HISS run on CoPtCu₆ [P6̄m2] finished: volume = 12.6 Å³/atom
DFT (PBEsol) run on Y₃AgO [P4/mbm] finished: volume = 20.6 Å³/atom
MACE-MPA-0+D3(BJ) (machine-learned potential) run on C₃₆H₂₂Br₃N₁₀ [P1̄] finished: volume = 12.5 Å³/atom; vs experimental value: volume 12.88 Å³/atom (293 K, diffraction)
r2SCAN meta-GGA run on BaSrAl₄S₈ [C222], biaxially strained by +1% in the (100) plane finished: volume = 25.1 Å³/atom
DFT (PBEsol) run on Tl-2212 (Ba₂CaCu₂Tl₂O₈) finished: volume = 14.5 Å³/atom; vs experimental value: volume 14.52 Å³/atom (diffraction)
SevenNet-l3i5 (machine-learned potential) run on C15 lanthanum dialuminide finished: volume = 22.6 Å³/atom
HSE06 hybrid DFT run on Zr₃Pt₂NiGe₃ [P3m1], biaxially strained by -0.5% in the (112̄0) plane finished: volume = 18.4 Å³/atom
DFT (PBEsol) run on MgYCu₄ [F4̄3m] finished: volume = 15.1 Å³/atom
DFT (PBEsol) run on Lu2C [P-3m1] finished: volume = 20.2 Å³/atom
MS-PBEl run on rock-salt niobium(IV) carbide [Fm3̄m], biaxially strained by -0.8% in the (110) plane finished: volume = 11.1 Å³/atom; vs experimental value: unstrained NbC (Fm-3m): volume 11.16 Å³/atom (diffraction)
HSE06+D3 run on C5H6N2O4 [P-1], +3% biaxial strain in the (010) plane finished: volume = 9.8 Å³/atom; vs experimental value: unstrained C5H6N2O4 (P-1): volume 9.88 Å³/atom (293 K, diffraction)
SevenNet-0 (machine-learned potential) run on Mg3CdO4 [R-3m] finished: volume = 10.6 Å³/atom
DFT (PBEsol) run on Co2N [P-31m] finished: volume = 8.7 Å³/atom; vs experimental value: Co2N (Pnnm): volume 9.52 Å³/atom (diffraction)
r2SCAN meta-GGA run on SrCu4Ge3 [P4/mmm] finished: volume = 17.0 Å³/atom
DFT (PBEsol) run on PbGe₂Te₃ [P2₁/m] finished: volume = 28.5 Å³/atom
r²SCAN+D3(BJ) run on C₂H₆Mg [P2₁/c] finished: volume = 8.3 Å³/atom
DFT (PBEsol) run on Hg₇In [Fm3̄m] finished: volume = 23.6 Å³/atom
Stillinger-Weber (force field) run on Cd₃Zn₅Se₄Te₄ [R3m], -2.25% [0001] uniaxial strain finished: volume = 27.0 Å³/atom
r²SCAN+D3(BJ)-ATM run on C₁₅H₁₀O₂ [P1̄], under an applied pressure of 1 GPa finished: volume = 8.8 Å³/atom; vs experimental value: C15H10O2 (P-1) at ambient pressure: volume 9.78 Å³/atom (296 K, diffraction)
r2SCAN meta-GGA run on PbS [Pm-3m] finished: volume = 24.0 Å³/atom; vs experimental value: PbS (Fm-3m): volume 25.86 Å³/atom (120 K, diffraction)
r2SCAN meta-GGA run on Pt₄Cu₂InGa [P4/mmm] finished: volume = 14.7 Å³/atom
PET-OMat-S (machine-learned potential) run on SnGe₃Si₁₀ [R3m], biaxially strained by +2% in the (0001) plane finished: volume = 22.7 Å³/atom
PET-OMat-S (machine-learned potential) run on TiNi₄Cu₅ [P4/mmm] finished: volume = 11.9 Å³/atom
r²SCAN+D3(BJ) run on H₂Cd₂O₃ [P3̄m1] finished: volume = 10.9 Å³/atom
PET-OMat-S (machine-learned potential) run on In₄N₂AsSb [P4̄m2], +1.5% [100] uniaxial strain finished: volume = 23.6 Å³/atom
DFT (PBEsol) run on SrBi₂O₆ [P3̄1m], under an applied pressure of 5 GPa finished: volume = 15.1 Å³/atom; vs experimental value: SrBi2O6 (P-31m) at ambient pressure: volume 15.77 Å³/atom (diffraction)
r2SCAN meta-GGA run on Co₃Pt₄Cu₅ [P3m1], +0.75% [112̄0] uniaxial strain finished: volume = 13.0 Å³/atom
rVV10 run on CF3I [Cmce], at 1.5 GPa finished: volume = 17.7 Å³/atom
PET-MAD-S 1.6 (machine-learned potential) run on AuIn2 [Pnma], -3% biaxial strain in the (001) plane finished: volume = 21.9 Å³/atom; vs experimental value: unstrained AuIn2 (Fm-3m): volume 22.91 Å³/atom (diffraction)
LAK run on AgSc₂CSn [P4/mmm] finished: volume = 18.9 Å³/atom
MACE-MPA-0 (machine-learned potential) run on BaCu₂TiS₄ [I222], under an applied pressure of 1.5 GPa finished: volume = 22.4 Å³/atom
r2SCAN meta-GGA run on Rh₂AgGe [P4/mmm], P4/mmm ordered phase, 67% dissimilar pairs finished: volume = 14.6 Å³/atom